First-principles data

La2NiMnO6 (P6_3/mmc, hexagonal)
functional: r2SCAN+rVV10
computed band gap: 0.0 eV
experiment: La2NiMnO6 (phase not stated): band gap 1.08 eV (direct)

ZrCuSiAs-type LaZnAsO (P4/nmm)
functional: r²SCAN
computed band gap: 0.9 eV
experiment: band gap 1.5 eV (tetragonal ZrCuSiAs-type, quoted from earlier work)

Tm4MgS7 (P6_3, hexagonal)
functional: r²SCAN
remark: 4f levels left out
computed band gap: 1.9 eV

LuTiO3 perovskite
functional: r2SCAN+U+rVV10
computed band gap: 1.2 eV

Cs2Hg3F6 (I4/mmm, tetragonal)
functional: HSE
computed band gap: 2.4 eV

NiCN2 (P63/mmc)
functional: HSE
computed band gap: 3.3 eV

Bi2O2IBr (P4mm)
functional: DD-r2SCANH with spin-orbit coupling
computed band gap: 2.2 eV
experiment: Bi2O2IBr (alloy, P4/nmm): band gap 1.86 eV (optical absorption edge)

Ag2SmO4 (I4_1/a, tetragonal)
functional: GGA-PBE
remark: 4f levels left out
computed band gap: 0.0 eV

Au2O(CO3) (P-1, triclinic)
functional: HSE
computed band gap: 1.2 eV

Li3P7 (P6_3, hexagonal)
functional: HSE
computed band gap: 3.2 eV

RbSiF5 (R32, rhombohedral)
functional: HSE
computed band gap: 8.8 eV

LaTaN2S (P3m1, trigonal)
functional: r2SCAN+rVV10
computed band gap: 1.2 eV